First-principles data

compound & space group & system & observed & functional & remark & result \\
\hline
C3Si & P-4m2 & -1% biaxial strain in the (001) plane & - & GW (G0W0 from PBE) & - & calculated band gap E$_{g}$ 1.94 eV \\
GeSi$_{2}$N$_{4}$ & #11 & +1.6% uniaxial strain along [010] & - & GFN1-xTB (tight binding) & - & volume per atom 11.9 A^3/atom \\
CdZn$_{5}$Te$_{6}$ & #38 & - & - & PBEsol+D3(BJ) & - & calculated band gap E$_{g}$ 0.00 eV \\
Ni$_{3}$Cu$_{3}$InBi & #6 & +0.5% biaxial strain in the (001) plane & - & PBEsol & - & lattice parameter along the a axis 4.921 Å; b lattice parameter 4.242 Å; c 5.260 Å; ρ 10.44 g/cm³; average distance from each atom to its closest neighbor 2.548 Å; shortest In–neighbor distance in the first coordination shell 2.624 Å \\
cubic SrTiO$_{3}$ & #221 & at 1.5 GPa & SrTiO3 (Pm-3m) at ambient pressure: density = 5.123 g/cm³ (298 K); SrTiO3 (cubic perovskite, Pm-3m) at ambient pressure: a = 3.905 Å (single crystal, XRD) & PBEsol & - & lattice parameter along the a axis 3.886 Å; ρ 5.194 g/cm³; average distance from each atom to its closest neighbor 2.104 Å; shortest Ti–neighbor distance in the first coordination shell 1.943 Å; d$_{max}$ from Ti to its first coordination shell 1.943 Å; volume change -0.789 % \\
ordered HgS$_{0.5}$Se$_{0.5}$ & #156 & +2.4% biaxial strain in the (0001) plane & - & LDA & - & volume per atom 27.1 A^3/atom \\
CsK$_{2}$V$_{2}$F$_{9}$ & #194 & - & - & PBE+U & - & lattice parameter along the a axis 6.213 Å; c 14.94 Å \\
MgZnO2 & P-4m2 & at 12 GPa & - & PBEsol & - & lowest zone-centre optic mode frequency (negative when imaginary) 175.5 cm^-1; average electronic part of the relative permittivity 3.701; direction-averaged n(0) 1.924; optical birefringence (extraordinary minus ordinary) -0.023 \\
Hf2TiN2O & I4/mmm & - & - & PBEsol & - & density of states within about 0.2 eV of the Fermi energy 0.462 states/eV per atom \\
Ge & #194 & - & highest zone-centre phonon = 299 cm⁻¹ (4-layer polytype, powder, Raman) & r2SCAN & without LO-TO splitting & maximum zone-center phonon frequency (no LO-TO splitting) 104 cm^-1 \\
Tl$_{2}$ZnSiS$_{4}$ & #12 & - & - & MACE-MPA-0 (machine-learned potential) & - & lowest zone-centre optic mode frequency (negative when imaginary) 36.64 cm^-1 \\
In2AsSb & P-4m2 & - & - & revPBE & doubtful & VRH shear modulus G 20.92 GPa; Young's modulus E in the Hill approximation 53.37 GPa; C$_{11}$ 70.83 GPa; C$_{12}$ 18.17 GPa; C$_{13}$ 29.78 GPa; C$_{33}$ 59.33 GPa \\
CdHgC$_{2}$S$_{6}$ & #148 & - & - & PBE & doubtful: the gap is so narrow that the bands may be inverted & reciprocal of the direction-averaged inverse hole effective mass 0.960 m_e \\
ordered W$_{0.5}$Mo$_{0.5}$Se$_{2}$ & #187 & +2.4% biaxial strain in the (0001) plane & W0.5Mo0.5Se2 (monolayer, P63/mmc): optical gap = 1.65 eV (monolayer, 12 K, photoluminescence) & r²SCANh & - & calculated band gap E$_{g}$ 1.20 eV \\
GaAlNAs & P3m1 & on the lattice of GaAlNP & - & PBEsol & doubtful: differences from other cells or methods may come from unequal k-meshes, smearings or other settings & lowest zone-centre optic mode frequency (negative when imaginary) 74.54 cm^-1 \\
Ga & #69 & - & - & LDA & - & density of states within about 0.4 eV of the Fermi energy 0.351 states/eV per atom; max. Γ phonon freq. (computed cell) 183.7 cm^-1 \\